Formula  Symmetry  Method  Result  measured
Pd₆GeSi₂  P-62m  r²SCAN  volume 14.5 Å3/atom  -
PrNiGa₂  Cmmm  r²SCAN  elastic constant C44 54.9 GPa; elastic constant C55 37.1 GPa; elastic constant C66 62.7 GPa  -
CsCrP₂Se₂S₅  C2  r²SCAN+rVV10  separation of the two highest valence bands in the VBM spin channel 0.17 eV  -
Ca₂Ni₃PtP₄  P-4m2  r²SCAN  EFG tensor eigenvalue Vzz for Ca -0.12 ×10²¹ V/m²; EFG asymmetry (Ca) 0.11; magnitude of e²qQ/h at the Ca site 0.117 MHz; highest Ca NQR frequency 0.025 MHz  -
Ba₂Pt₆GeAs  R-3m  r²SCAN  mean Ba Bader volume 25.4 Å3; mean Pt Bader volume 22.8 Å3; mean Ge Bader volume 14.4 Å3; mean As Bader volume 15.2 Å3  -
Ti₄MoCo₅  P4/mmm  r²SCAN  Ti 3d electron count per atom (filled states) 2.9; EF-referenced center of mass of the occupied Ti 3d partial DOS -2.36 eV; Mo 4d electron count per atom (filled states) 5.4; EF-referenced center of mass of the occupied Mo 4d partial DOS -2.88 eV; Co 3d electron count per atom (filled states) 7.7; EF-referenced center of mass of the occupied Co 3d partial DOS -2.77 eV  -
wurtzite-derived cadmium germanium nitride  -  HSE  calculated band-gap energy 2.26 eV  -
K2BaSrI6  R3  r²SCAN+rVV10  calculated band-gap energy 4.65 eV  -
Sr₂Ni₃  Cmce  r²SCAN  first-neighbor distance r(Ni–Ni) 2.44 Å; NN Sr–Ni separation 3.01 Å  -
Cs₃NbSe₄  Pnma  r²SCAN+rVV10  volume 38.8 Å3/atom  volume 39.27 Å³/atom (293 K, diffraction)
SnV₂WO₈  Cmmm  r²SCAN+U  density ρ 6.66 g/cm^3  -
thio-LISICON Li₄GeS₄  -  r²SCAN  b-axis electron effective mass 0.49 m₀; electron effective mass along a 0.97 m₀; electron effective mass along [001] 1.4 m₀  -
TaBe₃  R-3m  r²SCAN  σ_abs/V for a small spherical nanoparticle in water at λ = 400–700 nm 13 μm²/μm³; σ_abs/V for a small spherical nanoparticle in water at λ = 700–1350 nm 4.7 μm²/μm³  -
Na₂MnIr₂S₆  C2/m  r²SCAN  EFG tensor eigenvalue Vzz for Na -0.25 ×10²¹ V/m²; EFG asymmetry (Na) 0.29; magnitude of e²qQ/h at the Na site 0.625 MHz; highest Na NQR frequency 0.317 MHz; EFG tensor eigenvalue Vzz for Mn 2.17 ×10²¹ V/m²; EFG asymmetry (Mn) 0.86  -
CuV₃O₈  P-1  r²SCAN  elastic constant C11 154 GPa; elastic constant C12 69.7 GPa; elastic constant C13 43.1 GPa; elastic constant C22 178 GPa; elastic constant C23 40.2 GPa; elastic constant C33 94.5 GPa  -
Sc4Rh2AuIn  R-3m  r²SCAN  EFG tensor eigenvalue Vzz for Rh 0.76 ×10²¹ V/m²; EFG asymmetry (Rh) 0.00; EFG tensor eigenvalue Vzz for In -2.56 ×10²¹ V/m²; EFG asymmetry (In) 0.00; magnitude of e²qQ/h at the In site 47.7 MHz; highest In NQR frequency 7.96 MHz  -